Calculated properties

silver tantalate [R-3c], +1.5% uniaxial strain along [0001] | PBEsol | volume 12.0 Å³/atom [experiment: unstrained AgTaO3 (R3c): volume = 12.10 Å³/atom (diffraction)]
PtNiSi2 [Pmc21] | optB86b-vdW | volume 13.6 Å³/atom
MgZnO2 [Pmn21], +1.5% uniaxial strain along [001] | rigid-ion Morse (force field) | volume 11.9 Å³/atom
SnAs2S2Te2 [I-4m2] | PET-OMAD-S (machine-learned potential) | volume 24.3 Å³/atom
Pb2CdSeTe2 [P3m1], at 3 GPa | PBEsol+D3 | volume 27.2 Å³/atom
Li3InN2 [I41/amd] | PET-OMat-S+D3(BJ) (machine-learned potential) | volume 11.1 Å³/atom
Al [Cmcm] | PBE | volume 17.7 Å³/atom [experiment: Al (Fm-3m): volume = 16.41 Å³/atom (diffraction)]
Ti5Se4 [I4/m], +0.75% biaxial strain in the (001) plane | r2SCAN | volume 18.4 Å³/atom
ilmenite-type manganese metastannate [R-3], at 12 GPa | rigid-ion Morse (force field) | volume 11.3 Å³/atom [experiment: MnSnO3 (R-3) at ambient pressure: volume = 12.02 Å³/atom (diffraction)]
Ti2MoC2Si [P63mc] | PET-MAD-S 1.6 (machine-learned potential) | volume 12.0 Å³/atom
ordered Al0.5Ga0.5P0.75As0.25 [Pm], +1.6% uniaxial strain along [100] | PET-OMAD-S (machine-learned potential) | volume 21.1 Å³/atom
CuAl2-type AgIn2 | PBE | volume 23.4 Å³/atom [experiment: volume = 22.17 Å³/atom (diffraction)]